Calculated properties

formula	space group	case	measured	method	average volume per atom [Å³/atom]
hexagonal-diamond Ge	P63/mmc, #194	(0001) plane strained biaxially by +2.4%	unstrained Ge (Fd-3m): volume = 22.63 Å³/atom (298 K, diffraction)	GFN1-xTB (tight binding)	25.2
ZrS	P4/nmm	-	volume = 19.88 Å³/atom (diffraction)	r2SCAN	18.0
Zr2SnS2Se4	P3m1, #156	-	-	MACE-MPA-0+D3(BJ) (machine-learned potential)	24.0
SrCaAuSb (strontium calcium gold antimonide)	F-43m, #216	-	-	vdW-DF-C09	27.4